TaI3Br (space group C2/m) by optB88-vdW → mean electron mass 1.37 electron masses
Ti2BN (space group Cmcm), +3% uniaxial strain parallel to [010] by DFT-r2SCAN → longest distance from Ti to its first shell of neighbours 2.162 Å, mean transverse strain -0.740 %
Ni8Pt2Pd (space group C2/m) by SevenNet-0 (machine-learned potential) → lowest optical phonon at the zone centre (negative if imaginary) 82.37 cm⁻¹
Ga5InNi4 (space group Cm) by PET-OMat-S (machine-learned potential) → bulk modulus 115 GPa
FeNi2Sb (space group Fm-3m) by DFT-r2SCAN (remark: not the ground state) → bulk modulus 164 GPa
VNb5HfN7 (space group I4mm) by MACE-MPA-0 (machine-learned potential) → elastic constant C44 60.34 GPa, Poisson's ratio (Hill average) 0.348, longitudinal speed of sound in a polycrystal 7.022 km/s, transverse speed of sound in a polycrystal 3.387 km/s, elastic Debye temperature 511.6 K
FeCr4 (space group I4/m) by r2SCAN+rVV10 → net moment 0.48 μB per atom
InAlGa2Mn2 (space group Cm) by DFT-r2SCAN → net moment 0.76 μB per atom
V2CoSi2 (space group P4/mbm) by DFT-r2SCAN → net moment 0.35 μB per atom
AlFe3 (space group I4/mmm) by DFT-PBEsol → net moment 1.44 μB per atom [observed: AlFe3 (Fm-3m): saturation moment per atom = 1.3 μB]
BiGaNi2Hf2 (space group P-4m2), lattice parameters set to Hf2Pt2GaBi values by DFT-r2SCAN → elastic constant C33 140.4 GPa, elastic constant C44 50.43 GPa, Poisson's ratio (Hill average) 0.185, longitudinal speed of sound in a polycrystal 3.681 km/s, transverse speed of sound in a polycrystal 2.289 km/s, elastic Debye temperature 272.7 K
CO2 (space group Pa-3), at 1.5 GPa by rev-vdW-DF2 → volume 12.8 Å³ per atom [observed: CO2 (Pa-3) at ambient pressure: volume = 14.82 Å³/atom (150 K, diffraction)]
Sn4Ag2Co (space group C2/m) by optPBE-vdW → density of states within about 0.2 eV of the Fermi level 0.421 states/eV per atom
InSe, free-standing 2D crystal by HSE06@PBE → calculated smallest direct gap 2.265 eV
Pd5Re (space group Cmmm) by MACE-MPA-0 (machine-learned potential) → volume 15.2 Å³ per atom
NbTaK2O6 (space group P4/mmm) by DFT-r2SCAN → energy of formation -2.85 eV per atom
Pb5SrTe6 (space group C2/m), under biaxial strain of -3% in the (001) plane by DFT-HSE06 → volume 34.1 Å³ per atom
Cr5V3 (space group Im-3m) by PET-OMat-S (machine-learned potential) → shear modulus (Hill average) 61.70 GPa, Young's modulus (Hill average) 168.8 GPa, elastic constant C11 372.9 GPa, elastic constant C12 133.3 GPa, elastic constant C44 38.24 GPa, Poisson's ratio (Hill average) 0.368
AlZnNi4Ti2 (space group P-3m1), -1.2% uniaxial strain parallel to [1-100] by BEEF-vdW → volume 13.5 Å³ per atom
Pt5Yb (space group Cm) by DFT-r2SCAN → energy of formation -0.55 eV per atom
GaSF (space group P3m1), external pressure of 1 GPa by r2SCAN+D3(BJ) → mean electron mass 0.28 electron masses
Al2Ga5P4Sb3 (space group R3m) by PET-OMAD-S (machine-learned potential) → shear modulus (Hill average) 31.94 GPa, Young's modulus (Hill average) 81.92 GPa, elastic constant C11 106.2 GPa, elastic constant C12 40.58 GPa, elastic constant C13 35.55 GPa, elastic constant C33 130.0 GPa
Al2TaHf3C2 (space group P-6m2) by PET-OMAD-S (machine-learned potential) → transverse speed of sound in a polycrystal 2.995 km/s, elastic Debye temperature 394.4 K
c-In2O3, under biaxial strain of -0.75% in the (111) plane by SevenNet-l3i5 (machine-learned potential) → volume 13.6 Å³ per atom [observed: unstrained In2O3 (Ia-3): volume = 12.94 Å³/atom (diffraction)]
InGdS2 (space group R-3m) by DFT-r2SCAN → energy of formation -1.58 eV per atom
Fe2CoNiGe8 (space group Immm) by DFT-r2SCAN → density of states within about 0.4 eV of the Fermi level 0.270 states/eV per atom, spin polarisation near the Fermi level 32.50 %, largest spin moment on one atom 1.066 μB
Y2Ir4InGe3 (space group P-4m2) by PET-OMat-S (machine-learned potential) (remark: without LO-TO splitting) → top optical phonon 288 cm⁻¹
Al3Ta2 (space group Cmcm) by DFT-r2SCAN → longest distance from Ta to its first shell of neighbours 3.065 Å
GaLiS2 (space group I-42d) by DFT-r2SCAN → elastic Debye temperature 348.1 K
hcp Ru (space group P6_3/mmc) by OFR2 → density of states within about 0.2 eV of the Fermi level 0.804 states/eV per atom, mean Fermi velocity 6.505 10⁵ m/s
V3Mo3Ge2 (space group Pmm2) by MACE-MPA-0 (machine-learned potential) → energy of formation -0.25 eV per atom
AlAg2Ti (space group Fm-3m) by DFT-r2SCAN → density 7.345 g/cm³, mean distance to the nearest neighbour 2.773 Å, lattice constant a 6.405 Å, mean distance from the Ag site to its 8 nearest neighbours 2.773 Å